Ca4PrO(BO3)3 (Cm, no. 8) by PBE0 (remark: of the electrons alone, at long wavelengths) → refractive index 1.70, birefringence 0.0320
Ca3ZrSi2O9 (P21/c) by HSEsol (remark: of the electrons alone, at long wavelengths) → refractive index 1.74, birefringence 0.0256; vs measured: refractive index 1.652 (baghdadite, at 589 nm, least principal value)
Ba3Cr2O8 (R-3m) by PBEsol+U (remark: of the electrons alone, at long wavelengths, on the crystal relaxed again in that, with a U of 2.8 eV on Cr) → refractive index 2.29, birefringence 0.0975
orthoferrite YbFeO3 by HSEsol (remark: of the electrons alone, at long wavelengths) → refractive index 2.27, birefringence 0.0430; vs measured: size of the birefringence 0.042 (orthorhombic perovskite, at 633 nm)
hübnerite (MnWO4) by DFT-LDA (remark: of the electrons alone, at long wavelengths) → refractive index 3.78, birefringence 0.651; vs measured: refractive index 2.22 (huebnerite, at 589 nm), size of the birefringence 0.13 (hübnerite, single crystal, at 589 nm)
SrGa2O4 (P21/c, no. 14) by B3LYP (remark: of the electrons alone, at long wavelengths) → refractive index 1.74, birefringence 0.0410
perovskite KCoF3 (Pm-3m), on the r2SCAN structure by PBEsol+U (remark: on the structure from r²SCAN, of the electrons alone, at long wavelengths) → refractive index 1.60, birefringence 0.000; vs measured: refractive index 1.468 (powder, at 589 nm, grain immersion)
BaTm2CuO5 (Pnma, no. 62) by DFT (PBEsol) (remark: of the electrons alone, at long wavelengths) → refractive index 2.66, birefringence 0.673
spinel ZnCr2O4 by DFT-LDA (remark: of the electrons alone, at long wavelengths) → refractive index 2.68, birefringence 0.000
orthorhombic YFeO3 (Pnma), on the r2SCAN+D4 structure by hybrid DFT (HSE06) (remark: on the structure from r²SCAN+D4, of the electrons alone, at long wavelengths) → refractive index 2.23, birefringence 0.0499; vs measured: size of the birefringence 0.034 (single crystal, n_a - n_b, light along c, wavelengths 1100-1800 nm; later compensator data somewhat smaller, polarization rotation spectrum)
wurtzite ZnS (P63mc) by r2SCANh (remark: of the electrons alone, at long wavelengths) → refractive index 2.27, birefringence 0.0218; vs measured: ZnS (phase not stated): refractive index 2.3 (at 1000 nm); ZnS (wurtzite, P63mc): size of the birefringence 0.02
SmPO4 (P21/c) by hybrid DFT (HSE06) (remark: of the electrons alone, at long wavelengths) → refractive index 1.78, birefringence 0.0651
kyawthuite (BiSbO4) by r2SCAN+D3 (remark: of the electrons alone, at long wavelengths) → refractive index 2.23, birefringence 0.105
CaMgSi2O6 diopside by PBE+D3 (remark: of the electrons alone, at long wavelengths) → refractive index 1.74, birefringence 0.0417; vs measured: refractive index 1.66 (powder, white light), size of the birefringence 0.029 (diopside, single crystal, natural gem material)
Li2GeO3 (Cmc21, no. 36) by RPBE (remark: of the electrons alone, at long wavelengths) → refractive index 1.72, birefringence 0.0502; vs measured: refractive index 1.73 (orthorhombic, at 589 nm)
GaP, r2SCAN+rVV10 optimized structure by DFT (r2SCAN) (remark: of the electrons alone, at long wavelengths) → refractive index 3.05, birefringence 0.000; vs measured: refractive index 3.3495 (at 600 nm, minimum deviation in a prism)